Computed values

Formula	Symmetry	System	Method	Remark	net magnetization [Bohr magnetons per atom]	measured
VNbO₄ (110)	I4₁md, #109	9.4 Å film	PBE	-	0.33	-
L12 MnPt₃ (111)	Pm3̄m, #221	8.9 Å film	PBE	-	1.07	-
NaLiSr₆Ir₂O₁₂	R32, #155	-	PBEsol	-	0.18	-
FeAl	Pm-3m	(110) surface, 8.1 Å film	PBE	-	0.74	-
Fe₃Ni₂	C2/m, #12	-	LAK	-	1.98	Fe0.6Ni0.4 (alloy, Fm-3m): saturation moment per atom 1.673 μB (5 K, SQUID magnetometry)
Sr₂ZrMnO₆	P4/mmm, #123	-	PBEsol	not the ground state	0.30	-
CoCu2	I4/mmm	(001) surface, 5.5 Å film	PBE	-	0.55	-
K2NiF4-type Sr₂VO₄	-	-	AM05	-	0.11	-
tolbachite (CuCl₂)	-	2D slab, 1 layer	LDA+U	-	0.33	-
Ni (001)	-	21.1 Å film	PBE	-	0.65	-
Fe₂TaVO₈	Amm2, #38	-	PBE+U	-	0.83	-
LiMnAsO4	Pnma	-	WC	not the ground state	0.71	-
YMoSe₃	P3m1, #156	2D slab, 2 layers	PBE+D3(BJ)	-	0.25	-
MnSe (001)	Fm3̄m, #225	5.1 Å film	LDA	-	2.03	-
VO₂(R)	-	(100) surface, 11.5 Å film	PBEsol	-	0.33	-
MnNi₂Si	-	(110) thin film, about 8 Å thick, with Be for the outermost Mn	PBE	-	0.49	-
CrVO₄-III (110)	-	4.6 Å film	PBEsol	-	0.50	-
FeOCl	Pmmn	sheet, 3 layers	rVV10	not the ground state	1.34	-
Fe₃Ge	-	(111) thin film, about 8 Å thick, with Os for the outermost Fe	PBEsol	-	0.85	-
B2 NiMn (110)	Pm3̄m, #221	4.1 Å film	PBEsol	-	2.23	-
CsCrS₂ (112̄0)	R3̄m, #166	5.5 Å film	r2SCAN	-	0.58	-
Hf2TiCo3Ge2Si	Pm	-	PBE	doubtful	0.09	-
BeCo	Pm-3m	(110) surface, 7.3 Å film	PBEsol	-	0.36	-
spinel MgCr₂O₄	-	-	r2SCAN	not the ground state	0.86	-